Formula  Symmetry  Case  experimental value  Method  Volume per atom [Å^3/atom]
titanium(III) nitride (TiN)  P63/mmc, no. 194  -2% uniaxial strain along [11-20]  unstrained TiN (Fm-3m): volume 9.51 Å³/atom (diffraction)  MEAM (force field)  9.5